Calculated properties

[r²SCAN+D3(BJ)] CdPTe3 (C2/m) (remark: doubtful): directionally averaged hole effective mass (harmonic mean) = 0.431 m_e
[optB88-vdW] MgTiO3 (magnesium titanium trioxide) (C2/c) (remark: doubtful): directionally averaged hole effective mass (harmonic mean) = 3.382 m_e
[LDA] SnTiPb2O6 (Pmm2): directionally averaged hole effective mass (harmonic mean) = 0.543 m_e
[PBE] ZnHgCdS3 (Imm2), +2.25% shear strain between [001] and [100]: directionally averaged hole effective mass (harmonic mean) = 0.200 m_e, E(ε) − E(0) = 0.949 meV per atom, shear stress τ = 0.654 GPa
[PBEsol] InGa3N4 (P3m1), -2% uniaxial strain along [0001]: directionally averaged hole effective mass (harmonic mean) = 0.420 m_e, E(ε) − E(0) = 5.052 meV per atom, applied uniaxial stress (σ > 0 for tension) = -6.043 GPa
[r2SCAN] 3R-copper aluminum dioxide (remark: doubtful): directionally averaged hole effective mass (harmonic mean) = 2.095 m_e [expt.: hole mass 0.6 m_e (delafossite 3R, single crystal, in the basal plane, 300 K, ARPES)]
[PBE] ordered Zr0.5Ti0.5O2 (Pmn21), -2% biaxial strain in the (001) plane: directionally averaged hole effective mass (harmonic mean) = 3.148 m_e, E(ε) − E(0) = 1.929 meV per atom, mean biaxial stress (tension positive) = -0.604 GPa
[PBE] ZrAg2BaTe4 (Cmm2): directionally averaged hole effective mass (harmonic mean) = 0.570 m_e
[vdW-DF-cx] SnGeS4 (P-3m1), +1.12% shear strain between [11-20] and [0001]: directionally averaged hole effective mass (harmonic mean) = 0.610 m_e, E(ε) − E(0) = 0.125 meV per atom, shear stress τ = 0.169 GPa
[r2SCAN] Ag3PS4 (silver orthothiophosphate) (Pmn21), +1.2% biaxial strain in the (001) plane: directionally averaged hole effective mass (harmonic mean) = 1.221 m_e, E(ε) − E(0) = 1.416 meV per atom, mean biaxial stress (tension positive) = 0.955 GPa
[r²SCAN+D4] HAlO2, free-standing 2D crystal (remark: doubtful: the differences between the cells may be largely numerical noise or rounding): directionally averaged hole effective mass (harmonic mean) = 0.771 m_e
[r2SCAN] Hf3ZrO8 (Amm2), on the lattice of Hf3TiO8 (remark: doubtful): directionally averaged hole effective mass (harmonic mean) = 1.221 m_e